How well do first-principles methods describe CsNbO(SO4)2 (Pnma)?

### Volume
| source | value | notes |
|---|---|---|
| DFT (r2SCAN) | 15.97 Å³/atom | calculated |
| experiment | 15.39 Å³/atom | diffraction |